First-principles data

formula; symmetry; system; measured; functional; remark; net moment [μB per atom]
Cr2MoN3; P-62m; P-62m site ordering, fraction of unlike pairs = 42%; -; PBE; doubtful; 0.18
Fe2AlB2; Cmmm; -; net moment = 0.48 μB/atom (at 2 K, by magnetometry, on a single crystal); PBEsol; -; 0.47